Simulation summary

At the MS2 level, cubic zirconium mononitride shows a density of states within about 0.4 eV of the Fermi energy of 0.322 states/eV per atom. Experimentally, unstrained ScN (Fm-3m) has a band gap of 0.9 eV. At the LAK level, rock-salt scandium mononitride [No. 225] (-3.6% biaxial strain in the (001) plane, other dimensions held) shows a calculated E_gap of 0.33 eV. According to PET-OMat-S (machine-learned potential), Mo3Al [No. 71] has a Hill shear modulus of 86.72 GPa, a Young's modulus (Voigt–Reuss–Hill average) of 227.8 GPa, a Poisson's ratio (Voigt–Reuss–Hill average) of 0.314, a polycrystalline longitudinal sound velocity of 6.162 km s⁻¹, a transverse acoustic velocity vT in polycrystalline form of 3.211 km s⁻¹ and a Debye characteristic temperature from elastic data of 428.7 K. At the DFT (LDA) level, lithia [No. 225] (-2% biaxial strain in the (001) plane) shows an E(ε) − E(0) of 5.372 meV atom⁻¹ and a mean biaxial stress (tension positive) of -5.336 GPa. According to DFT-PBEsol, Nowotny–Juza lithium zinc phosphide has a Poisson's ratio (Voigt–Reuss–Hill average) of 0.190, a polycrystalline longitudinal sound velocity of 6.183 km s⁻¹, a transverse acoustic velocity vT in polycrystalline form of 3.826 km s⁻¹ and a Debye characteristic temperature from elastic data of 506.8 K. In experiments on Cu2O (Pn-3m), the band gap is 2.0 eV (bulk). At the DFT-HSE06 level, copper(I) oxide [No. 224] shows a calculated E_gap of 2.10 eV. According to DFT-r2SCAN, IrCu [No. 187] (remark: without LO-TO splitting) has a highest optical phonon frequency at Γ of 243 cm^-1. At the DFT-r2SCAN level, aluminum arsenide (+1.6% biaxial strain in the (111) plane) shows a hole eff. mass (directional harmonic avg.) of 0.262 m_e, an E(ε) − E(0) of 6.146 meV atom⁻¹ and a mean biaxial stress (tension positive) of 2.635 GPa. In the lab, SiC (F-43m) shows a band gap of 2.3 eV (β (cubic, 3C)). At the DFT-r2SCAN level, 3C-SiC [F-43m] shows a calculated E_gap of 1.72 eV. At the rSCAN level, Zn2SSe [No. 156] (-0.5% biaxial strain in the (0001) plane) shows a calculated direct band gap of 2.138 eV. Measurements on unstrained LuAuGe (P63mc) find a volume of 19.68 Å³/atom (diffraction). According to DFT-r2SCAN, LuAuGe [No. 186] (+3% biaxial strain in the (0001) plane) has a mean atomic volume of 20.7 Å³/atom. At the DFT-PBEsol level, CdHgSeTe [No. 160] shows a mean atomic volume of 31.4 Å³/atom. In the lab, Mg2Ge (Fm-3m) at ambient pressure shows a Debye temperature of 488 K (calorimetric, specific heat). According to DFT-PBE, cubic magnesium germanide (at 4.5 GPa) has a polycrystalline longitudinal sound velocity of 6.363 km s⁻¹, a transverse acoustic velocity vT in polycrystalline form of 3.840 km s⁻¹ and a Debye characteristic temperature from elastic data of 462.8 K. At the DFT-PBEsol level, cesium hexafluoronickelate(IV) [No. 225] shows a Poisson's ratio (Voigt–Reuss–Hill average) of 0.323, a polycrystalline longitudinal sound velocity of 2.587 km s⁻¹, a transverse acoustic velocity vT in polycrystalline form of 1.324 km s⁻¹ and a Debye characteristic temperature from elastic data of 164.9 K. At the BLYP level, CdPbSnSe3 [No. 156] shows a mean atomic volume of 29.4 Å³/atom. At the DFT-PBEsol level, B2 RhGa (remark: without LO-TO splitting) shows a highest optical phonon frequency at Γ of 194 cm^-1. At the PET-OMAD-S (machine-learned potential) level, Li2PdAl [No. 216] shows a polycrystalline longitudinal sound velocity of 5.000 km s⁻¹, a transverse acoustic velocity vT in polycrystalline form of 2.616 km s⁻¹ and a Debye characteristic temperature from elastic data of 363.9 K. Measurements on K2PtBr4 (P4/mmm) find a highest zone-centre phonon of 232 cm⁻¹ (vibrational spectroscopy). At the DFT-PBEsol level, potassium tetrabromoplatinate [No. 123] (remark: without LO-TO splitting) shows a highest optical phonon frequency at Γ of 236 cm^-1. At the PET-OMAD-S (machine-learned potential) level, γ-titanium aluminide [No. 123] shows a mean atomic volume of 15.8 Å³/atom. At the DFT-r2SCAN level, ScAuGa [No. 186] shows a ΔHf of -0.81 eV/atom. According to DFT-HSE06, cubic lithium sulphide (at 1.5 GPa) has a calculated direct band gap of 5.661 eV. At the DFT-r2SCAN level, AlB2-type vanadium diboride shows a directionally averaged resistivity–mean free path product of 7.231 10⁻¹⁶ Ω m², a ρλ perpendicular to the c-axis of 7.932 10⁻¹⁶ Ω m², a c-axis resistivity–mean free path product of 6.146 10⁻¹⁶ Ω m², a Poisson's ratio (Voigt–Reuss–Hill average) of 0.164, a polycrystalline longitudinal sound velocity of 11.10 km s⁻¹ and a transverse acoustic velocity vT in polycrystalline form of 7.034 km s⁻¹. In the lab, BeTe (F-43m) at ambient pressure shows a smallest direct gap of 4.2 eV. According to DFT (LDA), beryllium telluride [No. 216] (at 0.5 GPa) has a calculated direct band gap of 3.567 eV. At the SevenNet-0 (machine-learned potential) level, Hf3ZrN4 [No. 187] (remark: without LO-TO splitting) shows a highest optical phonon frequency at Γ of 630 cm^-1. At the DFT-PBEsol level, YSc2GaN4 [Cmmm] shows a lowest Γ-point phonon frequency excluding acoustic modes (imaginary reported as negative) of 59.21 cm^-1. At the DFT-r2SCAN level, ceria (cerium dioxide) (+2% biaxial strain in the (001) plane, other dimensions held) shows a mean NN distance of 2.385 angstrom, a shortest O nearest-neighbour distance of 2.385 angstrom and a maximum first-shell bond length around oxygen of 2.385 angstrom. As measured, GaP (F-43m) has a shear modulus of 56.5 GPa, a Young's modulus of 142.9 GPa (zincblende, isotropic polycrystal average), a C11 of 141.2 GPa (cubic ZnS structure), a C12 of 62.53 GPa (single crystal, 300 K) and a C44 of 70.47 GPa (zincblende, single crystal, 300 K, n-type, 1-8e16 cm-3). According to DFT-PBEsol, zinc-blende GaP [F-43m] has a Hill shear modulus of 53.06 GPa, a Young's modulus (Voigt–Reuss–Hill average) of 131.8 GPa, a C11 of 134.8 GPa, a C12 of 60.56 GPa and a C44 of 67.41 GPa. According to DFT-r2SCAN, half-Heusler TiNiSn [F-43m] (at 2.5 GPa) has a hole eff. mass (directional harmonic avg.) of 0.854 m_e. As measured, SrTe (Fm-3m) has a smallest direct gap of 3.6 eV (optical spectroscopy). According to PW91, rock-salt SrTe [Fm-3m] has a calculated E_gap of 1.80 eV. Measurements on NaF (Fm-3m) find a band gap of 11.5 eV (approximate). According to GW (G0W0@PBE), rock-salt sodium fluoride [No. 225] has a calculated E_gap of 10.71 eV. Experimentally, InN (P63mc) has a volume of 15.39 Å³/atom (diffraction). At the r²SCAN+D3(BJ) level, wurtzite InN [P63mc] shows a mean atomic volume of 15.4 Å³/atom. At the LDA (VWN) level, zinc-blende AlP [F-43m] (-1.5% biaxial strain in the (001) plane) shows an electron effective mass of 0.32 m_e.